Crystal & Symmetry & Functional & Mean atomic volume [Å3/atom] & measured \\
\hline
cubic CaCl$_{2}$ & Fm$\bar{3}$m & rVV10 & 25 & CaCl2 (Pnnm): volume = 28.09 Å³/atom (diffraction) \\